Computed values

Within r²SCAN, L12 TiAl3 is found to have a lattice constant a of 3.956 Å, a density of 3.456 g/cm³, a mean distance to the nearest neighbour of 2.797 Å, a shortest distance from Ti to its first shell of neighbours of 2.797 Å and a longest distance from Ti to its first shell of neighbours of 2.797 Å. In the lab, it shows a = 4.001 Å (metastable L1_2, AuCu3 type, made by mechanical alloying). In the lab, TiAl3 (I4/mmm) shows a density of 3.35 g/cm³.

Zr3Sc3Ru2Au4 in I4/mmm was studied in r²SCAN, where its elastic constant C33 equals 190.3 GPa, its elastic constant C44 equals 47.22 GPa, its Poisson's ratio (Hill average) equals 0.358, its longitudinal speed of sound in a polycrystal equals 4.429 km/s, its transverse speed of sound in a polycrystal equals 2.084 km/s and its elastic Debye temperature equals 263.1 K.

Within GGA-PBEsol, BAl3P3As in P3m1 is found to have a lowest optical phonon at the zone centre (negative if imaginary) of 65.98 cm⁻¹.

Cu2ZnIn2Se5 in Cm was studied in GGA-PBEsol, where its energy of formation equals -0.45 eV/atom.

ordered Mg0.5Zn0.5O in Pmmn was studied in r²SCANh, where its theoretical smallest direct gap equals 4.571 eV. Measurements on Mg0.5Zn0.5O (alloy, P63mc) find a band gap of 4.5 eV (film).

Within HSE, MgHgZnS3 in Imm2 is found to have a theoretical band gap of 2.28 eV.

ordered MgS0.25Se0.75 in Pm-3m was studied in GGA-PBEsol, where its static permittivity equals 19.4.

Within r²SCAN, ordered Ga0.5Al0.5N in Pmmn (remark: without LO-TO splitting) is found to have a top optical phonon of 707 cm-1.

CaB2Se4 in Cccm was studied in GGA-PBEsol, where its shear modulus (Hill average) equals 28.24 GPa, its Young's modulus (Hill average) equals 69.92 GPa, its Poisson's ratio (Hill average) equals 0.238, its longitudinal speed of sound in a polycrystal equals 4.314 km/s and its transverse speed of sound in a polycrystal equals 2.530 km/s.

Within HSE, BeAg2GeTe3Se in P1 (+3% biaxial strain in the (001) plane, other dimensions held) is found to have a theoretical band gap of 1.22 eV.

Within HSE, CaY2Zn2Au in I4mm is found to have a theoretical band gap of 0.00 eV.

ordered Na0.2K0.4Rb0.4F in C2/m was studied in r²SCAN, where its lowest optical phonon at the zone centre (negative if imaginary) equals 73.49 cm⁻¹, its mean electronic relative permittivity equals 1.986 and its long-wavelength refractive index (mean over directions) equals 1.409.

Mo4C3Si in Pmm2 was studied in GGA-PBEsol, where its electron-phonon coupling constant λ equals 0.367 and its electrons' mean free path at 300 K equals 6.810 nm.

Within SG4, InGa5NPSb4 in Pmm2 is found to have an energy of formation of -0.06 eV/atom.

Within vdW-DF-C09, ordered Sr0.5Ca0.5IrSi in P4mm is found to have a volume of 20.5 Å³/atom.

Within GGA-PBEsol, β-ZrSi in Cmcm (remark: without LO-TO splitting) is found to have a top optical phonon of 406 cm-1.

Within r²SCAN, Au5Pb in R32 is found to have a theoretical band gap of 0.00 eV.

Within r²SCAN, Al3P2As in Imm2 is found to have a hole mass (harmonic mean over directions) of 0.363 m_e.

Ca2YGa3 in P4/mmm was studied in revTPSS (remark: doubtful: it includes the strain energy of another functional's geometry), where its energy of formation equals -0.52 eV/atom.

Within HSE06+D3(BJ), ScAlSb2S6 in R3m is found to have a lowest optical phonon at the zone centre (negative if imaginary) of 25.87 cm⁻¹.

Within r²SCAN, PtAu2 in C2/m is found to have a theoretical band gap of 0.00 eV.

Within PBEsol+D3(BJ), KCdSbI5Br in P1 is found to have a mean electron mass of 0.84 m_e.

Ag2ZnI4 in I-4 was studied in PBEsol+D3(BJ), where its volume equals 31.6 Å³/atom.

Within GGA-PBEsol, TiTaSi2 in P2/m is found to have a density of 7.848 g/cm³, a mean distance to the nearest neighbour of 2.705 Å, a lattice constant a of 4.629 Å, a lattice constant b of 2.841 Å, a lattice constant c of 4.910 Å and a β of the conventional cell of 111.0 °.

Within optB88-vdW, CsAuCdTe2 in Cmme is found to have a volume of 37.6 Å³/atom.

Y2Hf2O7 in C2/m was studied in HSE, where its theoretical smallest direct gap equals 6.106 eV.

Within GGA-PBEsol, MgPb5SSe5 in P2/m is found to have a lowest optical phonon at the zone centre (negative if imaginary) of 35.48 cm⁻¹.

Within HSE, Ti6HfNb2In3 in Cmmm is found to have a volume of 18.7 Å³/atom.

Within r²SCAN+D3(BJ)-ATM+SOC, BaSe3 in P-42_1m (remark: doubtful: it includes the strain energy of another functional's geometry) is found to have an energy of formation of -1.26 eV/atom.

Within r²SCAN+rVV10, ZrAuCu in P-6m2 is found to have a volume of 16.7 Å³/atom.

TiRu3 in P63/mmc was studied in HSE, where its energy of formation equals -0.24 eV/atom.

Na2PdC2 in P-3m1 (-1.2% uniaxial strain along [0001]) was studied in GGA-PBEsol, where its lowest optical phonon at the zone centre (negative if imaginary) equals 85.13 cm⁻¹.